Calculated properties

At the DFT-PBEsol level, ordered Rb0.5Cs2.5P (P3m1) shows a compression modulus of 12 GPa.
According to DFT-PBEsol, ZnSiN2 (R-3m) has a calculated minimum direct band gap of 2.785 eV.
According to DFT-PBEsol, W (Pm-3n) (+1% uniaxial strain along [110]) has a volume of 16.0 A^3/atom. In experiments on unstrained W (Pm-3n), the volume is 16.42 Å³/atom (diffraction).
According to RPA@r2SCAN, AlNiTi (P6_3/mmc) has an E_form of -0.47 eV/atom.